Calculated properties

- ordered InP0.5As0.5 (Cm): PBE cell volume per atom 28.0 Å³ per atom
- Zr3TaAl2C2 (P3m1): PW91 cell volume per atom 16.5 Å³ per atom
- ordered In0.75Ga0.25N (P3m1), under biaxial strain of +2.4% in the (10-10) plane: PBEsol cell volume per atom 14.9 Å³ per atom
- AsPTe3 (C2/m): r2SCAN+rVV10 cell volume per atom 28.2 Å³ per atom
- NbW3C4 (Imm2), under biaxial strain of +3% in the (100) plane: MACE-MPA-0 (machine-learned potential) cell volume per atom 11.0 Å³ per atom
- hexagonal CdTe (P6_3mc): PBEsol cell volume per atom 33.9 Å³ per atom; vs lab value: CdTe (F-43m): volume = 34.01 Å³/atom (diffraction)
- Hf2SnGeO8 (Cmmm), under biaxial strain of +1.5% in the (010) plane: PET-MAD-S 1.6 (machine-learned potential) cell volume per atom 11.9 Å³ per atom
- Nb2C (P-3m1), under biaxial strain of +1.6% in the (0001) plane: PBEsol cell volume per atom 14.1 Å³ per atom
- ordered Sn0.5Ge0.25Si0.25 (P-4m2), pressure: 3 GPa: r2SCAN+SOC cell volume per atom 26.8 Å³ per atom
- Al3PN2 (Cmc21): MACE-MPA-0 (machine-learned potential) cell volume per atom 13.3 Å³ per atom
- InB4N5 (R3m): r2SCAN cell volume per atom 7.6 Å³ per atom
- Nb2Ru3Co3 (P-4m2), uniaxially strained by +1% along [100]: PET-OMat-S (machine-learned potential) cell volume per atom 13.6 Å³ per atom
- ordered Mg0.5Cd0.5S (R3m), under biaxial strain of -1.5% in the (10-10) plane: MACE-MPA-0 (machine-learned potential) cell volume per atom 24.4 Å³ per atom
- theta-Al2O3 (C2/m): PET-OMAD-S (machine-learned potential) cell volume per atom 9.4 Å³ per atom; vs lab value: volume = 9.37 Å³/atom (diffraction)
- CoCuSbP (P3m1): r2SCAN cell volume per atom 15.6 Å³ per atom
- MgS (P6_3mc): PBE cell volume per atom 23.1 Å³ per atom; vs lab value: MgS (Fm-3m): volume = 17.61 Å³/atom (diffraction)
- FeSe (P4/nmm): rev-vdW-DF2 (remark: doubtful) cell volume per atom 18.2 Å³ per atom; vs lab value: volume = 19.65 Å³/atom (293 K, diffraction)
- Ni2Ge (P6_3/mmc): r2SCAN cell volume per atom 11.5 Å³ per atom
- CaPb5SnGeO2 (Amm2): optB88-vdW cell volume per atom 25.3 Å³ per atom
- ScAl3C3 (P6_3/mmc): PBE cell volume per atom 11.7 Å³ per atom; vs lab value: volume = 11.68 Å³/atom (diffraction)
- anatase (TiO2), pressure: 9 GPa: PBEsol cell volume per atom 10.8 Å³ per atom; vs lab value: TiO2 (I41/amd) at ambient pressure: volume = 11.35 Å³/atom (298 K, diffraction)
- CdZnSSe (P3m1): PBE cell volume per atom 24.8 Å³ per atom
- In3Te2S (P-3m1): PBEsol cell volume per atom 26.7 Å³ per atom
- SnCuPF (P4/mmm): PBEsol cell volume per atom 16.9 Å³ per atom